Simulation summary

PET-OMAD-S (machine-learned potential) run on Sr₂Ga₂Al₂TeS₇ (Cm, #8) finished: volume = 23.9 Å³ per atom
HSE06 hybrid DFT run on TiW (P4/nmm, #129) (remark: doubtful: it includes the strain energy of another functional's geometry) finished: formation energy = 0.05 eV per atom
DFT (PBEsol) run on NiCuTe (P4/nmm) finished: elastic constant C33 = 197.7 GPa, elastic constant C44 = 40.47 GPa, Drude plasma energy (mean over directions) = 4.584 eV, Drude plasma energy (in the basal plane) = 4.686 eV, Drude plasma energy (along c) = 4.372 eV, resistivity times mean free path, ρλ (mean over directions) = 12.15 10⁻¹⁶ Ω m²
HSE06 hybrid DFT run on BiGaF₆ (R-3, #148), +1% isotropic strain within the (11-20) plane finished: volume = 16.8 Å³ per atom
DFT (PBEsol) run on YPd2Ga (Fm-3m) finished: volume = 17.4 Å³ per atom
HSE03 run on WV (Fd-3m) finished: density of states within about 0.2 eV of the Fermi level = 0.834 states/eV per atom
r2SCAN+D4 run on As₂Se₂IBr (Pm, #6) (remark: doubtful: it includes the strain energy of another functional's geometry) finished: energy of mixing from AsSeBr and AsSeI in the P21/m structure = 1.081 meV/atom
MACE-MPA-0 (machine-learned potential) run on SrNiRuGe₂ (I-4m2, #119) finished: bulk modulus = 68 GPa
r2SCAN+SOC run on Sc₂Cu₂S₂TeSe (Cm, #8) finished: formation energy = -1.30 eV per atom
MACE-MPA-0 (machine-learned potential) run on ZrNiSn (P6₃mc, #186) finished: elastic constant C44 = 94.32 GPa, Poisson's ratio (Hill average) = 0.247, longitudinal speed of sound in a polycrystal = 5.314 km/s, transverse speed of sound in a polycrystal = 3.082 km/s, elastic Debye temperature = 384.4 K; vs measured: ZrNiSn (F-43m): Debye temperature = 398 K (from elastic constants, speeds of sound); ZrNiSn (half-Heusler, F-43m): Poisson's ratio = 0.249 (polycrystal, RUS)
AM05 run on Sr₂BiCl₂ (I4/mmm, #139) finished: density of states within about 0.2 eV of the Fermi level = 0.245 states/eV per atom
HSE06 hybrid DFT run on Lu₄S₄TeSe (C2/m, #12), in the Y₄S₄TeSe lattice finished: theoretical band gap = 2.73 eV
r2SCAN meta-GGA run on AgCuIn2Te4 (I-42m), +2% biaxial strain in the (001) plane, other dimensions held finished: energy relative to the unstrained cell = 7.564 meV/atom, mean in-plane stress, positive in tension = 1.799 GPa
HSE06 hybrid DFT run on Al₄TiO₈ (C2/m, #12) finished: theoretical smallest direct gap = 4.194 eV
DFT-LDA run on Zr₃Ta₂AlC₂ (P3m1, #156) (remark: doubtful: it includes the strain energy of another functional's geometry) finished: formation energy = -0.49 eV per atom
HSE06 hybrid DFT run on Y₂ScAlO₆ (C2/m, #12) finished: highest zone-centre vibration of the computed cell = 742.2 cm⁻¹
DFT-LDA run on LaYNb₂O₈ (I-4, #82) (remark: doubtful: it includes the strain energy of another functional's geometry) finished: formation energy = -3.53 eV per atom
DFT (PBEsol) run on HgGa₄P₄S (R3m, #160) finished: elastic constant C13 = 43.42 GPa, elastic constant C33 = 169.1 GPa, elastic constant C44 = 38.42 GPa, Poisson's ratio (Hill average) = 0.268, longitudinal speed of sound in a polycrystal = 5.244 km/s, transverse speed of sound in a polycrystal = 2.954 km/s
DFT (PBEsol) run on antiperovskite Sc3InN (Pm-3m), -2.4% uniaxial strain along [110] finished: lowest optical phonon at the zone centre (negative if imaginary) = 150.9 cm⁻¹
SOGGA11 run on MoPd₂Ir (Cmcm, #63) finished: bulk modulus = 233 GPa
HSE06 hybrid DFT run on HgGa4Sb4S (R3m) finished: volume = 28.4 Å³ per atom
HSE06 hybrid DFT run on BiSe (Fm-3m, #225) finished: density of states within about 0.2 eV of the Fermi level = 0.670 states/eV per atom, mean Fermi velocity = 10.65 10⁵ m/s
HSE06 hybrid DFT run on LaPtSi (I4₁md, #109), -1% isotropic strain within the (001) plane finished: volume = 21.8 Å³ per atom
DFT (PBEsol) run on YP₅ (P2₁/m, #11), +0.8% [010] uniaxial strain finished: energy relative to the unstrained cell = 0.584 meV/atom, uniaxial stress, positive in tension = 1.199 GPa